Computed values

chromium chloride CrCl$_3$ (#12)
functional: PBE+D3
remark: D3 may have made this false
mean atomic volume: 22 A^3/atom
experimental value: CrCl3 (P3212): volume 22.60 Å³/atom (diffraction)

beta-Ag$_2$Te (#14)
functional: BLYP
remark: it relaxed far from the starting structure
formation enthalpy: -0.2 eV atom⁻¹
experimental value: formation enthalpy -37.2 kJ/mol (298 K)